formula  symmetry  system  functional  remark  result  observed
TaFe4Au  F-43m, #216  -  r2SCAN meta-GGA  doubtful  shear modulus (VRH average) 59.89 GPa; E_VRH 160.1 GPa; elastic stiffness c11 193.0 GPa; elastic stiffness c12 148.2 GPa; elastic stiffness c44 112.8 GPa; VRH Poisson's ratio 0.337  -
BeZnTe2  Pna21, #33  -  GGA-PBEsol  -  cell parameter a 7.096 Å; cell length b 8.230 Å; c-axis lattice parameter 6.772 Å; density ρ 5.535 g/cm³; mean distance to the closest neighbouring atom 2.475 Å  -
MgTl2P2  P63/mmc, #194  -  WC  -  DOS within ~0.2 eV of EF 0.229 states/eV per atom  -
YTiF6  Fm-3m, #225  -  HSE06 hybrid DFT  -  largest atomic spin magnetic moment 0.909 μ_B  -
Zr2Ti2C3  C2/m, #12  -  GGA-PBEsol  -  formation enthalpy -0.87 eV/atom  -
FePd8  I4/mmm, #139  AFM, alternating (101) planes  GGA-PBEsol  -  calculated E_gap 0.00 eV  -
CClN  Pmmn, #59  -  rVV10  doubtful  hole conductivity effective mass (directional harmonic mean) 4.195 m_0  -
CrPt6Bi  P4/mmm, #123  -  GGA-PBEsol  -  density ρ 18.66 g/cm³; mean distance to the closest neighbouring atom 2.744 Å; cell parameter a 3.964 Å; c-axis lattice parameter 8.106 Å; average Bi-site bond length (12 nearest neighbors) 2.901 Å  -
Zn2SSe  Cm, #8  Cm ordering, 61% unlike pairs  DFT-LDA  -  cell volume per atom 20.2 Å³/atom  -
CaAgGa3  I4mm, #107  -  PET-OMat-S (machine-learned potential)  -  bulk modulus B0 53 GPa  -
Sr2NiSeO6  I4/m  -  r2SCAN meta-GGA  not the ground state  formation enthalpy -1.93 eV/atom  -
C10H10Br4N2Zn  P21/c, #14  -  CAM-B3LYP  -  calculated minimum direct energy gap 5.742 eV  -
C5H5ClIAs  P21/m, #11  pressure: 3 GPa  HSE06+D3(BJ)  -  cell volume per atom 13.1 Å³/atom  -
Ba3Sr3Ir3Al2Ga  Cm, #8  -  MACE-MPA-0 (machine-learned potential)  -  cell volume per atom 35.4 Å³/atom  -
C2N4O4Se3  C2/c, #15  -  r2SCAN+D4  -  cell volume per atom 16.0 Å³/atom  -
InSb  Pmna  -  GGA-PBEsol  -  cell volume per atom 27.3 Å³/atom  InSb (F-43m): volume 34.12 Å³/atom (diffraction)
CsNa2Bi  Fm-3m, #225  lattice parameters set to CsNa2Sb values  GGA-PBEsol  -  bulk modulus B0 21 GPa  -
LaFeGa3  I4mm  -  r2SCAN meta-GGA  -  density ρ 6.884 g/cm³; mean distance to the closest neighbouring atom 2.616 Å; cell parameter a 4.234 Å; c-axis lattice parameter 10.87 Å; average Fe-site bond length (5 nearest neighbors) 2.493 Å  -
GaSnBi2  Fm-3m, #225  -  SevenNet-l3i5 (machine-learned potential)  without LO-TO splitting  highest Γ-point phonon frequency 71 1/cm  -
MgCd4Se5  I-4, #82  -  r2SCAN meta-GGA  without LO-TO splitting  highest Γ-point phonon frequency 278 1/cm  -
PdMoO4  P2/c  -  r2SCAN meta-GGA  -  reflectance at 589 nm 38.49 %; real part of the complex refractive index at 589 nm 2.611; Im(ñ) at 589 nm 1.985; real part of the complex refractive index at 193 nm 1.480; Im(ñ) at 193 nm 1.202  -
Fe2P2O7  C2/m, #12  +1% [010] uniaxial strain  PBEsol+U+SOC  -  largest atomic spin magnetic moment 3.838 μ_B; highest atom-resolved orbital moment mL in absolute value 0.037 μ_B  -
SbS3  Cmcm, #63  -  HSE06+D3(BJ)  -  DOS within ~0.2 eV of EF 0.413 states/eV per atom  -
GdSc2ZnN  P4/mmm  -  r2SCAN meta-GGA  -  elastic stiffness c13 38.98 GPa; elastic stiffness c33 212.0 GPa; elastic stiffness c44 65.37 GPa; largest atomic spin magnetic moment 7.036 μ_B; VRH Poisson's ratio 0.232; longitudinal wave velocity of the polycrystalline aggregate 5.659 km/s  -